## KSbO3 [R-3, #148]
CHGNet 0.3.0 (machine-learned potential) results
B_0: 70 GPa

## rhombohedral CsGeI3
GGA-PBEsol results
B_0: 17 GPa

## YSc2In2N5 (yttrium scandium indium nitride) [R-3m, #166]
MACE-MPA-0 (machine-learned potential) results
B_0: 158 GPa

## ZrTi2VSi4 (zirconium titanium vanadium silicide) [Pmmm, #47]
PET-OMAD-S (machine-learned potential) results
B_0: 136 GPa

## Sn2Ge3Si3 [Cm]
GFN1-xTB (tight binding) results
B_0: 74 GPa

## Sc3Al2N5 [C2/m]
PET-OMAD-S (machine-learned potential) results
B_0: 213 GPa

## TiNbS4 (titanium niobium sulfide) [Cmmm, #65]
MACE-MPA-0 (machine-learned potential) results
B_0: 79 GPa

## NaEuGa6 intermetallic [P4/mmm, #123]
MACE-MPA-0 (machine-learned potential) results
B_0: 38 GPa

## SiGe [P3m1]
GFN1-xTB (tight binding) results
B_0: 78 GPa

## Cd3SSeTe [Imm2]
Stillinger-Weber (force field) results
B_0: 50 GPa

## Sn4C3Ge [P-43m, #215]
r2SCAN meta-GGA results
B_0: 103 GPa

## ordered Sn0.3Ge0.6Si0.1 [R3m, #160]
GFN1-xTB (tight binding) results
B_0: 66 GPa

## Pd2ZnBi intermetallic [Fm-3m, #225]
GGA-PBEsol results
B_0: 126 GPa

## Ta7CrN8 (tantalum chromium nitride) [P-3m1, #164]
SevenNet-l3i5 (machine-learned potential) results
B_0: 303 GPa

## Sr2SnNbO6 (strontium tin niobium oxide) [P4/mmm, #123]
SevenNet-0 (machine-learned potential) results
B_0: 140 GPa

## LiAgCl2 [R3m]
PET-OMat-S+D3(BJ) (machine-learned potential) results
B_0: 28 GPa

## TaNbCN [P3m1, #156]
PET-OMAD-S (machine-learned potential) results
B_0: 235 GPa

## In4As3P [P-43m]
MACE-MPA-0 (machine-learned potential) results
B_0: 57 GPa

## Rb2FCl [P4/mmm, #123]
PET-MAD-S 1.6 (machine-learned potential) results
B_0: 20 GPa

## NiLiSe2S2 [P2/m, #10]
PET-OMat-S (machine-learned potential) results
B_0: 52 GPa

## MnSn3Te4 [Pm-3m]
SevenNet-0 (machine-learned potential) results
remark: not the ground state
B_0: 28 GPa

## Au3CuBi4 intermetallic [P2/m, #10]
PET-MAD-S 1.6 (machine-learned potential) results
B_0: 78 GPa

## zinc-blende CuCl [F-43m]
SevenNet-0 (machine-learned potential) results
B_0: 61 GPa
measured: bulk modulus = 38.1 GPa (powder, high-pressure neutron diffraction)

## Ga3SbAs2 [P3m1, #156]
PET-OMAD-S (machine-learned potential) results
B_0: 56 GPa

## Mg7SeTe6 [R-3m, #166]
PET-OMAD-S (machine-learned potential) results
B_0: 50 GPa

## Li2HfMoO4 (lithium hafnium molybdenum oxide) [P-6m2, #187]
SevenNet-l3i5 (machine-learned potential) results
B_0: 111 GPa

## MnCo3 intermetallic [R-3m, #166]
PET-OMat-S (machine-learned potential) results
B_0: 155 GPa

## Cd2ZnCl6 (cadmium zinc chloride) [P-3m1, #164]
PET-MAD-S 1.6+D3(BJ) (machine-learned potential) results
B_0: 25 GPa

## rock salt InAs [Fm-3m, #225]
GGA-PBE results
B_0: 62 GPa
measured: bulk modulus = 40.6 GPa (6-coordinate, high-pressure phase)

## CuCoPtNi intermetallic [Pmmm, #47]
EAM (force field) results
B_0: 189 GPa

## Ni2AgCuIn2 intermetallic [Amm2, #38]
MACE-MPA-0 (machine-learned potential) results
B_0: 84 GPa

## Au [Fm-3m, #225]
GGA-PBEsol results
B_0: 175 GPa
measured: bulk modulus = 173.2 GPa (298 K, isothermal)